Na2Si2S5 (Cmcm): calculated and measured properties

Volume. Calculations give 22.77 Å³/atom with r2SCAN+rVV10 and 23.46 Å³/atom with DFT (r2SCAN). In the lab it is 23.18 Å³/atom (diffraction).